- monoclinic Cs6RbKAu4P4 (space group Cm, monoclinic): LAK (remark: doubtful: it includes the strain energy of another functional's geometry) mixing energy relative to Cs3KAu2P2 and Cs3RbAu2P2 in the Pm structure -0.273 meV atom⁻¹
- monoclinic GeSbSe (space group C2/m, monoclinic): rev-vdW-DF2 heat of formation -0.06 eV atom⁻¹
- trigonal MgZnS2 (space group P3m1, trigonal), substitutional Cu impurity at the Mg site (Cu_Mg), site fraction 1/9: HSE06 (remark: doubtful: the cells may be in different spin or electronic states, so their differences needn't come from the stated change) theoretical largest energy gap near the Fermi level 2.518 eV, theoretical E_gap (HOMO-LUMO) 0.805 eV, largest on-site spin moment 0.516 μB
- tetragonal Ta5Mo2(101) surface (space group I4/mmm, tetragonal), d_slab = 9.6 Å: r2SCAN+SOC electron work function 3.86 eV
- Al7P2As5 (space group I-4m2), neutral P interstitial, 70-atom cell, from the pure elements: r2SCAN+D4 (remark: doubtful: it includes the strain energy of another functional's geometry) E_f 2.95 eV
- tetragonal HfNi2Cu(100) surface (space group I4/mmm, tetragonal), d_slab = 3.8 Å: AM05 electron work function 3.65 eV
- SnGeSe4, 2D sheet: PBEsol IP 5.75 eV
- Na2HgBr4 (space group Cmmm): PBEsol+D3(BJ) theoretical largest energy gap near the Fermi level 1.956 eV, theoretical E_gap (HOMO-LUMO) 1.956 eV
- tetragonal Ga5PAs2Sb2(100) surface (space group I-4m2, tetragonal), d_slab = 8.2 Å: SevenNet-0 (machine-learned potential) surface formation energy 0.44 J/m2
- TiCo8 (space group I4/mmm): EAM (force field) Voigt–Reuss–Hill shear modulus 57.19 GPa, modulus of elasticity (Hill average) 153.9 GPa, C11 267.7 GPa, C12 84.41 GPa, C13 146.4 GPa, C33 201.8 GPa
- tetragonal Hf2PtSi2(100) surface (space group P4/mbm, tetragonal), d_slab = 9.5 Å: HSE03+SOC theoretical Eg 0.00 eV
- tetragonal YCo2Ge2(100) surface (space group I4/mmm, tetragonal), d_slab = 3.9 Å: r2SCAN mean nearest-neighbour (NN) spacing 2.383 angstrom, film thickness measured between the outermost atomic centers 2.778 angstrom, shortest interatomic distance 2.320 angstrom
- Zr5SeS3 (space group Cm): SOGGA11 DOS near EF (about ±0.4 eV) 0.656 states/eV per atom
- monoclinic HfSTe (space group P2/m, monoclinic), 2D sheet, 1-layer slab: r2SCAN+D3(BJ) (remark: doubtful) electron work function 5.00 eV
- Ra3Mg2Sb4 (space group C2/m), Sn substituting for Sb (3-fold site), 1 in 16: r2SCAN unit-cell edge length a 18.75 angstrom, lattice parameter b 4.925 angstrom, length of lattice vector c 8.049 angstrom, ⟨d⟩ from the doped site to its 3 NNs 2.886 angstrom, change in average atomic volume 0.342 %
- D019 Ti3Sn, substitutional Ga impurity at the Sn site (Ga_Sn), site fraction 1/6: vdW-DF2 substitutional energy -0.25 eV
- hexagonal BaTaSe3(10-10) surface (space group P6_3/mmc, hexagonal), d_slab = 18.4 Å: r2SCAN surface formation energy 0.23 J/m2
- monoclinic GaAl3P2Sb2(010) surface (space group Cm, monoclinic), d_slab = 6.2 Å: PBEsol surface formation energy 0.73 J/m2
- rhombohedral LaLuO3 (lanthanum lutetium oxide) (space group R-3, rhombohedral), (0001) face, d_slab = 10.2 Å: HSE06 theoretical minimum direct band gap 3.127 eV [experiment: LaLuO3 (Pnma): optical gap 5.6 eV (at an unstated temperature, on a single crystal)]
- orthorhombic Ta3WMo2(100) surface (space group Cmmm, orthorhombic), d_slab = 11.5 Å: r2SCAN theoretical Eg 0.00 eV
- orthorhombic Sc6Ru5Co(001) surface (space group Immm, orthorhombic), d_slab = 13.4 Å: vdW-DF-cx electron work function 3.85 eV
- Sr2Au2Bi, (110) thin film, ~14 Å thick, indexed on the ordered crystal's axes, outermost Sr replaced by Ca: HSE06 theoretical Eg 0.00 eV
- HfZr2S6 (space group P-3m1): MACE-MPA-0 (machine-learned potential) atomic volume 18.4 Å^3/atom
- monoclinic lanthanum tantalate, substitutional Ce impurity at the La site (Ce_La), site fraction 1/4: r2SCAN total spin magnetic moment of the cell 1 μB, largest on-site spin moment 0.927 μB
- monoclinic Pb4SSeTe2(010) surface (space group Cm, monoclinic), d_slab = 8.8 Å: sX-LDA CBM depth below vacuum 3.87 eV
- SrScAs (space group P4/nmm), (100) surface, 19.1 Å film: MS-B86bl DOS near EF (about ±0.2 eV) 0.796 states/eV per atom
- cubic NaMoF6(001) surface (space group Fm-3m, cubic), d_slab = 12.6 Å: PBEsol surface formation energy 0.08 J/m2
- monoclinic Sb2SeTe2 (space group C2/m, monoclinic): r2SCAN+D3(BJ) (remark: doubtful: the gap is so narrow that the bands may be inverted) CBM effective mass 0.12 mₑ
- L12 Ag3In, substitutional Al impurity at the Ag site (Al_Ag), site fraction 1/24: PBEsol DOS near EF (about ±0.4 eV) 0.287 states/eV per atom
- monoclinic NbVP8 (space group C2, monoclinic): PET-OMAD-S (machine-learned potential) heat of formation -0.42 eV atom⁻¹
- hexagonal Ca3Ag3AsSb2(10-10) surface (space group P-62m, hexagonal), d_slab = 12.7 Å: r2SCAN electron work function 3.08 eV
- Li4Pt3Si (space group R32), As substituting for Si, 1 in 4: MS0 DOS near EF (about ±0.4 eV) 0.249 states/eV per atom